Computed values

- zinc-blende SiGe (F-43m): GGA-PBEsol (remark: without LO-TO splitting) maximum zone-center phonon frequency (no LO-TO splitting) 404 1/cm; vs measured: Si0.5Ge0.5 (diamond-type random alloy, Fd-3m): highest zone-centre phonon 490 cm⁻¹ (film, 300 K, Raman scattering)
- ZrTaNb4N6 (P3m1): PET-OMat-S (machine-learned potential) (remark: without LO-TO splitting) maximum zone-center phonon frequency (no LO-TO splitting) 543 1/cm
- trigonal MgCdSSe (P3m1), in the unit cell of MgZnSSe: MACE-MPA-0 (machine-learned potential) (remark: without LO-TO splitting) maximum zone-center phonon frequency (no LO-TO splitting) 365 1/cm
- tetragonal Ti$_{2}$SiO$_{2}$ (I-4m2): DFT-LDA (remark: without LO-TO splitting) maximum zone-center phonon frequency (no LO-TO splitting) 694 1/cm
- monoclinic Al$_{4}$PAs$_{2}$Sb (Cm), in the unit cell of Ga$_{4}$PAs$_{2}$Sb: GFN1-xTB (tight binding) (remark: without LO-TO splitting) maximum zone-center phonon frequency (no LO-TO splitting) 342 1/cm
- rhombohedral Al$_{4}$NP$_{3}$ (R3m): GFN1-xTB (tight binding) (remark: without LO-TO splitting) maximum zone-center phonon frequency (no LO-TO splitting) 514 1/cm
- trigonal Cd$_{2}$SSe (P3m1), +2.25% biaxial strain in (0001), no Poisson relaxation: SevenNet-l3i5 (machine-learned potential) (remark: without LO-TO splitting) maximum zone-center phonon frequency (no LO-TO splitting) 230 1/cm
- tetragonal Ga$_{3}$Al$_{2}$As$_{3}$Sb$_{2}$ (I-4m2), external pressure of 1.5 GPa: CHGNet 0.3.0+D3(BJ) (machine-learned potential) (remark: without LO-TO splitting) maximum zone-center phonon frequency (no LO-TO splitting) 293 1/cm